ordered CdS0.5Se0.5 [P3m1, trigonal], neutral interstitial Cd, relative to the pure elements, supercell of 36 atoms
functional: WC
remark: doubtful: it includes the strain energy of another functional's geometry
formation enthalpy: 1.97 eV

MoHfN2(11-20) slab [P-6m2, hexagonal], t_film = 9.0 Å
functional: DFT (PBE)
DOS within ~0.2 eV of E_F: 0.629 states/eV per atom

antifluorite Mg2Ge [Fm-3m], (111) surface, 3.7 Å film
functional: HSE06@PBE
computed electronic band gap: 1.10 eV
experiment: bulk Mg2Ge (Fm-3m): band gap 0.54 eV (polycrystal)

double perovskite ReBa2LiO6(110) slab, t_film = 8.6 Å
functional: DFT (PBEsol)
mean nearest-neighbour distance: 2.054 Å
film thickness measured between the outermost atomic centers: 8.291 Å
separation of the closest pair of atoms: 1.787 Å